Simulation summary

alpha-PtO2 [P-3m1, no. 164] by DFT-LDA → volume per atom 10.8 Å3/atom
orthorhombic MgSiN2, under biaxial strain of +1.5% in the (100) plane by r2SCAN meta-GGA → calculated direct band gap 4.968 eV [observed: MgSiN2 (Pna21): smallest direct gap 6.35 eV (film, optical transmittance)]
NiTeSe [Pmn21] by r2SCAN meta-GGA → density of states within about 0.2 eV of the Fermi energy 0.544 states/eV per atom, intraband plasma frequency ωp (isotropic average) 3.818 eV, direction-averaged ρλ 16.92 10⁻¹⁶ Ω m²
Li2CN2 [R-3m] by DFT (PBEsol) → volume per atom 10.5 Å3/atom [observed: Li2CN2 (I4/mmm): volume 11.78 Å³/atom (diffraction)]
Ag1 Al2 Li1 Se3 Te1 [Cm, no. 8] by HSE06 hybrid DFT → average nearest-neighbor distance around Se (CN = 4) 2.513 Å, average nearest-neighbor distance around Te (CN = 4) 2.678 Å
I4 In1 K3 [I4/mmm, no. 139] by r2SCAN meta-GGA → volume per atom 44.1 Å3/atom
Hf1 Si1 Ti1 [I4/mmm, no. 139] by r2SCAN meta-GGA → density of states within about 0.2 eV of the Fermi energy 0.827 states/eV per atom, intraband plasma frequency ωp (isotropic average) 4.054 eV, ωp (basal plane) 4.149 eV, intraband plasma energy for polarisation parallel to the c axis 3.858 eV, direction-averaged ρλ 11.21 10⁻¹⁶ Ω m², product of resistivity and electron mean free path in the ab plane 10.52 10⁻¹⁶ Ω m²
Al1 Au1 Li1 Y1 [F-43m, no. 216] by vdW-DF (remark: without LO-TO splitting) → top zone-centre optical mode 325 1/cm
As2 Ga1 In1 [Cm, no. 8] by r2SCAN meta-GGA → formation energy per atom -0.41 eV per atom
WZr2TiN2 [Amm2] by r2SCAN meta-GGA → ρ_calc 8.706 g/cm3, mean nearest-neighbour distance 2.120 Å, a-axis lattice constant 3.140 Å, lattice constant b 7.761 Å, unit-cell edge length c 6.922 Å, average nearest-neighbor distance at the 3-coordinate W site 2.116 Å
Br2 Pt1 S1 [P2_1/m, no. 11], under biaxial strain of +1% in the (100) plane by r2SCAN+rVV10 → E(ε) − E(0) 0.978 meV per atom, average in-plane stress (tensile positive) 0.630 GPa
Au1 In1 Pt2 [P4/mmm, no. 123] by DFT-LDA → density of states within about 0.2 eV of the Fermi energy 0.176 states/eV per atom, mean Fermi speed 5.180 10⁵ m/s
RbLaSe2 [R-3m] by vdW-DF → formation energy per atom -2.01 eV per atom
Au1 Cu1 In2 O4 [P-6m2, no. 187], at a pressure of 4 GPa by PET-OMAD-S (machine-learned potential) → volume per atom 13.7 Å3/atom
Al1 Au6 Ta1 [P4/mmm, no. 123] by PET-OMat-S (machine-learned potential) (remark: without LO-TO splitting) → top zone-centre optical mode 215 1/cm
Ga3AlAs2Sb2 [Pmm2] by MACE-MPA-0 (machine-learned potential) → volume per atom 26.6 Å3/atom